Calculated properties

Task: estimate the r²SCAN result for orthorhombic MnGaGe (Immm).
Answer: modulus of rigidity 44 GPa and Young modulus 110 GPa

Q: What does r²SCAN give for interstitial Be in V4C3 (Cmmm)?
A: The binding energy (BE) of one additional Be atom is -1.64 eV, the relaxation volume of one Be interstitial is 6.9 Å³ and the change in total cell magnetisation on addition of one beryllium atom is 0.00 Bohr magnetons.

Task: estimate the r2SCAN+rVV10 result for anti-bixbyite Ca3N2.
Answer: bulk elastic modulus 74 GPa

Task: estimate the PBEsol result for cubic CaAuBi (F-43m) (compare: mixture).
Answer: volume V from the PBE functional revised for solids (PBEsol) 26.73 Å3/atom and E_form at the PBEsol level -0.744 eV per atom
In experiments on it, the volume is 26.80 Å³/atom (diffraction).

Task: estimate the r²SCAN result for cubic Co3Sn7 (Im-3m).
Answer: hydrogen adsorption energy calculated with the r²SCAN functional -0.338 eV, DFT-r2SCAN CO adsorption energy -2.06 eV and r²SCAN adsorption energy difference ΔE_H − ΔE_CO 1.73 eV

Q: What does r²SCAN give for cubic MoRu4Al3 (Im-3m)?
A: The average volume per atom is 13.7 Å3/atom.

Q: What does r²SCAN give for the hexagonal HfZr3 (20-21) surface (P6_3/mmc) (remark: on (20−21), with the saddle 0.78 eV below the gas)?
A: The kinetic barrier to dissociative adsorption of H2O gas with the r2SCAN meta-GGA is 0.00 eV.

Task: estimate the r²SCAN result for rhombohedral YAsO3 (R3m).
Answer: average volume per atom 17.4 Å3/atom

Task: estimate the r2SCAN+rVV10 result for Rb2TaNiSe4 (C2/c).
Answer: theoretical density 5.02 g/cm3, ΔE vs. competing phases 18 meV per atom and cohesive energy E_c 4.28 eV per atom

Q: What does r²SCAN give for tetragonal VNi (I4_1/amd)?
A: The theoretical density is 7.56 g/cm3, the ΔE vs. competing phases is 91 meV per atom and the electronic DOS g(E_F) is 0.69 per eV per atom.

Q: What does a Pourbaix diagram (r2SCAN, with tabulated energies of ions and oxides) give for tetragonal Rh2InGa (P4/mmm) (pH: 7)?
A: The thermodynamic driving force for aqueous decomposition at pH 7 and a potential of 1.23 V is 2.89 eV per atom, the atomic fraction lost to dissolution or gas evolution at pH 7 and 1.23 V (excluding O and H) is 0.00 % and the V(O-containing solid products)/V(parent) at pH 7, E = 1.23 V is 2.5.

Q: What does HSE06 give for orthorhombic Zn4TeSe3 (Pmm2)?
A: The computed minimum direct band gap is 2.03 eV.

Task: estimate the r2SCAN+rVV10 result for MgCl2·2H2O (C2/m).
Answer: inter-chain binding energy per unit length 437 meV/Å and chain binding energy excluding the van der Waals correction 361 meV/Å

Task: estimate the r²SCAN result for Zr7MoO16 (P1).
Answer: theoretical density 6.08 g/cm3, ΔE vs. competing phases 48 meV per atom and cohesive energy E_c 7.28 eV per atom

Q: What does r²SCAN give for Gd2CuO4 (I4/mmm)?
A: The bulk elastic modulus is 157 GPa.

Q: What does HSE06 give for triclinic Ca2ZrTiSi2O10 (P-1)?
A: The net magnetization is 0.00 μB/atom.